Calculated properties

- tetragonal BaRu2Sb2 (I4/mmm), compare: mixture: DFT (PBEsol) V0 (PBEsol) 23.39 A^3/atom, energy of formation ΔEf (GGA-PBEsol) -0.420 eV atom⁻¹
- orthorhombic TaVH3 (Cmme), compare: mixture: DFT (PBEsol) V0 (PBEsol) 7.81 A^3/atom, energy of formation ΔEf (GGA-PBEsol) -0.213 eV atom⁻¹, largest magnetic moment on any atom in GGA-PBEsol 0.00 Bohr magnetons
- UO2(SO4) (P42/m), compare: structure: DFT (PBEsol) V0 (PBEsol) 16.49 A^3/atom, energy of formation ΔEf (GGA-PBEsol) -2.214 eV atom⁻¹; vs measured: UO2(SO4) (β, P21/c): formation enthalpy -1845.6 kJ/mol (298.15 K, solution calorimetry); UO2(SO4) (P21/c): volume 15.08 Å³/atom (diffraction)
- Cr5B3 (I4/mcm), compare: mixture: DFT (PBEsol) V0 (PBEsol) 8.92 A^3/atom, energy of formation ΔEf (GGA-PBEsol) -0.468 eV atom⁻¹; vs measured: volume 9.91 Å³/atom (diffraction), formation enthalpy -0.3225 eV/atom (tetragonal, 298 K)
- cubic CaMgPb2 (Fm-3m), compare: mixture: DFT (PBEsol) V0 (PBEsol) 26.99 A^3/atom, energy of formation ΔEf (GGA-PBEsol) -0.324 eV atom⁻¹
- triclinic Li5NdB16O28 (P1), compare: mixture: DFT (PBEsol) (remark: 4f levels left out) V0 (PBEsol) 9.62 A^3/atom, energy of formation ΔEf (GGA-PBEsol) -2.521 eV atom⁻¹
- rhombohedral KBrO3 (R3m), compare: mixture: DFT (PBEsol) V0 (PBEsol) 16.78 A^3/atom, energy of formation ΔEf (GGA-PBEsol) -0.693 eV atom⁻¹; vs measured: volume 16.95 Å³/atom (diffraction), formation enthalpy -360.2 kJ/mol (298 K)
- monoclinic LiAlS4 (P21/c), compare: mixture: DFT (PBEsol) V0 (PBEsol) 16.46 A^3/atom, energy of formation ΔEf (GGA-PBEsol) -0.808 eV atom⁻¹
- rhombohedral Li2Cd2Al (R-3m), compare: elements: DFT (PBEsol) V0 (PBEsol) 17.41 A^3/atom, energy of formation ΔEf (GGA-PBEsol) -0.196 eV atom⁻¹
- B2 NiGa (Pm-3m), compare: structure: DFT (PBEsol) V0 (PBEsol) 11.86 A^3/atom, energy of formation ΔEf (GGA-PBEsol) -0.413 eV atom⁻¹; vs measured: volume 12.09 Å³/atom (diffraction), formation enthalpy -91 kJ/mol (B2)
- orthorhombic MgZrGe (Pnma), compare: mixture: DFT (PBEsol) V0 (PBEsol) 18.56 A^3/atom, energy of formation ΔEf (GGA-PBEsol) -0.549 eV atom⁻¹
- tetragonal Li2TmTl5 (P4/mmm), compare: mixture: DFT (PBEsol) (remark: 4f levels left out) V0 (PBEsol) 22.73 A^3/atom, energy of formation ΔEf (GGA-PBEsol) -0.234 eV atom⁻¹